| Formula | Space group | Method | Atomic volume [A^3/atom] | lab value |
|---|---|---|---|---|
| Ru₃Si₃VZr₂ | Amm2, No. 38 | SevenNet-0 (machine-learned potential) | 15.3 | - |
| AlGaInP₃ | P3m1, No. 156 | PET-OMat-S (machine-learned potential) | 22.6 | - |
| hcp Ir | P6₃/mmc, No. 194 | PBEsol | 14.1 | Ir (Fm-3m): volume 14.15 Å³/atom (diffraction) |
| NiSi | P63/mmc | r2SCAN | 15.1 | NiSi (Pnma): volume 12.10 Å³/atom (diffraction) |